DFT results

Crystal; Space group; System; Theory; Remark; Result; observed
Co3Ni2O8; C2/m; -; DFT-r2SCAN; -; "largest local moment 1.60 Bohr magnetons; saturation magnetization 0.00 T; magnitude of the spin polarization at the Fermi level 0.00 %; ferromagnetic stabilization energy relative to the lowest competing magnetic order -5 meV per magnetic atom"; -
Ba8Zn7PdC8O24F16; P-6; -; DFT-HSE06; -; computed band gap 2.93 eV; -
YN3O9; P2_1/c; -; r²SCAN+rVV10; -; magnetic moment per atom 0.00 Bohr magnetons per atom; -
Hf2Y2O7 pyrochlore; -; -; a search for hops corrected in HSE06 (with a learned potential, which alone relaxed some or all structures); here with no correction for the supercell's size; lowest barrier to long-range interstitial Cu migration with the HSE06 hybrid functional 1.196 eV; -
(110)-oriented FeTa4Si surface; P4/mcc; -; DFT-r2SCAN; on the second side of (110), next to Ta, at a higher saddle than the lowest, with the bond at 1.16 Å; r2SCAN saddle-point energy for H2O dissociation -0.854 eV; -
AlAgNa2P2; Ibam; -; r²SCAN+rVV10; -; magnetic moment per atom 0.00 Bohr magnetons per atom; -
WO2F2; Pmc2_1; -; r²SCAN+rVV10; -; magnetic moment per atom 0.00 Bohr magnetons per atom; -
Te6O11Cl2; Cmcm; -; r²SCAN+rVV10; -; "shear modulus μ 28 GPa; Young's modulus 70 GPa"; -
ScZr3N4; Pm-3m; (100) surface; DFT-r2SCAN; -; r2SCAN energy change on adsorption of H2O without dissociation -0.67 eV; -
Zr5As2Te4; R-3m; -; DFT-r2SCAN; -; cell volume per atom 25.0 Å³ per atom; -
Sn2ZnMgAs4; I-4; Li(i); a hydrogen-like model (on r²SCAN+rVV10's band mass); a hydrogen-like estimate; "donor depth below Ec 0.01 eV; distance of the deepest charge transition level from the closer band edge 0.01 eV"; -
TaRhO4; I4_1md; -; DFT-r2SCAN; -; incompressibility 249 GPa; -
(20-25)-oriented B6As surface; R-3m; -; DFT-r2SCAN; -; γ_surf 2.95 J/m2; -
BeAg2SiSe4; I-4; -; r²SCAN+rVV10; -; "shear modulus μ 16 GPa; Young's modulus 44 GPa"; -
Mg4CdSe5; P3m1; Bi on Se's site; the study of a defect (r²SCAN+rVV10, against HSE06's band edges); -; formation energy of the defect with the Fermi level at mid-gap, under growth conditions that favour it 1.75 eV; -
Nb3Au2; I4/mmm; -; r²SCAN+rVV10; -; cell volume per atom 17.5 Å³ per atom; volume = 17.34 Å³/atom (diffraction)
CaMg26Se27; Fm-3m; -; r²SCANh; -; magnetic moment per atom 0.00 Bohr magnetons per atom; -
Al3Fe; P4_2/mnm; -; DFT-HSE06; -; computed minimum direct band gap 1.34 eV; -
D019 PtCo3; -; -; r²SCAN, from the Fermi surface; -; average unscreened plasma frequency 5.69 eV; -
InMg2CuS4; I-42m; -; DFT-r2SCAN; -; "electron DOS mass 0.24 m0; density of states effective mass of holes mdh 6.20 m0; minimum energy separation to the next conduction band for states near the CBM 1.17 eV; electron effective mass in the lightest direction 0.23 m0; heaviest principal electron mass 0.28 m0; magnitude of the exchange splitting of the conduction band edge 0.00 eV"; -
BeAg2SiTe4; I-4; -; DFT-r2SCAN; -; clamped-ion permittivity ε∞ computed with the r2SCAN functional 9.07; -
Co7Ge; Pmm2; B(i); DFT-r2SCAN; -; "B–host binding energy for a single guest atom -0.82 eV; ΔV on adding one B atom 7.7 Å³; change in total magnetization of the cell upon insertion of one B atom -1.07 Bohr magnetons"; -
double perovskite OsNiBa2O6; -; -; DFT-r2SCAN; -; incompressibility 146 GPa; -
(20-1)-oriented Ti5O surface; C2/c; -; DFT-r2SCAN; -; work function φ 4.45 eV; -